YScInN₃ (P3m1); PBE0; theoretical smallest direct gap: 3.917 eV
Ba2NBr (R-3m); SCAN; theoretical smallest direct gap: 1.297 eV
half-Heusler TiPtGe (F-43m); PBEsol0; theoretical smallest direct gap: 3.382 eV
antiperovskite Ca₃NSb; HSE06@PBE; theoretical smallest direct gap: 1.318 eV
2H-LiNbS₂, under uniaxial strain of -1.5% in the [0001] direction; HSE06 hybrid DFT; theoretical smallest direct gap: 2.156 eV
zinc oxide (ZnO), at p = 4 GPa; GGA-PBE; theoretical smallest direct gap: 0.862 eV; vs experiment: ZnO (P63mc) at ambient pressure: band gap 3.4 eV (298 K)
Al2BSb3 (I-4m2); HSE06@PBE; theoretical smallest direct gap: 0.685 eV
rock-salt barium selenide; B3PW91; theoretical smallest direct gap: 3.605 eV; vs experiment: smallest direct gap 3.66 eV (NaCl structure, 2 K, at X)
lanthanum scandate (LaScO₃) (P6̄m2), at p = 6 GPa; B3LYP; theoretical smallest direct gap: 3.778 eV; vs experiment: LaScO3 (Pnma) at ambient pressure: band gap 6.0 eV (onset of optical conductivity)
zinc-blende AlAs (F-43m), at 3 GPa; HSE06@PBE; theoretical smallest direct gap: 3.112 eV; vs experiment: AlAs (zincblende, F-43m) at ambient pressure: smallest direct gap 3.0 eV
AlBNAs (R3m), -1% biaxial strain in the (0001) plane; revPBE; theoretical smallest direct gap: 0.564 eV
NaCl-type silver iodide; PBE+D3(BJ); theoretical smallest direct gap: 2.654 eV; vs experiment: AgI (wurtzite, P63mc): band gap 2.8 eV (300 K)
hexagonal zinc sulfide, at p = 7.5 GPa; HSE06@PBE; theoretical smallest direct gap: 3.884 eV; vs experiment: ZnS (2H, P63mc) at ambient pressure: band gap 3.91 eV (2 K, gap at Gamma)
half-Heusler hafnium nickel tin; GW (G₀W₀@PBE); theoretical smallest direct gap: 1.859 eV
boron phosphide (BP) (F4̄3m), in the BAs lattice; HSE06 hybrid DFT; theoretical smallest direct gap: 4.151 eV; vs experiment: BP (F-43m): smallest direct gap 4.25 eV (film, photo- and electroreflectance)
Na3OCl (Pm-3m); rSCAN; theoretical smallest direct gap: 2.669 eV
Na3As-type sodium antimonide; GGA-PBE; theoretical smallest direct gap: 0.445 eV; vs experiment: band gap 1.1 eV (hexagonal, Na3As type, n-type)
AlSb (F-43m), +3% uniaxial strain along [001]; HSE06 hybrid DFT; theoretical smallest direct gap: 2.182 eV; vs experiment: unstrained AlSb (F-43m): smallest direct gap 2.15 eV
Sr2Si (Pnma); HSEsol; theoretical smallest direct gap: 0.727 eV
cesium sodium bismuth chloride (Cs₂NaBiCl₆) (Fm3̄m), in the Cs₂AgBiCl₆ lattice; GGA-PBEsol; theoretical smallest direct gap: 3.862 eV
calcite-type magnesium carbonate, +1.6% equibiaxial strain in (101̄0), other strain components zero; DFT-LDA; theoretical smallest direct gap: 5.666 eV
NiSi₃P₄ (I4̄2m), (001) plane strained biaxially by +1%; GGA-PBEsol; theoretical smallest direct gap: 0.444 eV
zinc selenide (ZnSe), (001) plane strained biaxially by -2.4%; rSCAN; theoretical smallest direct gap: 1.895 eV; vs experiment: unstrained ZnSe (zincblende, F-43m): band gap 2.82 eV (direct)
rock-salt CaO (Fm-3m), +1.6% uniaxial strain along [111], other dimensions held; PBE0@PBE; theoretical smallest direct gap: 6.754 eV; vs experiment: unstrained CaO (NaCl type, Fm-3m): smallest direct gap 6.88 eV (single crystal, 2 K, direct gap at X point)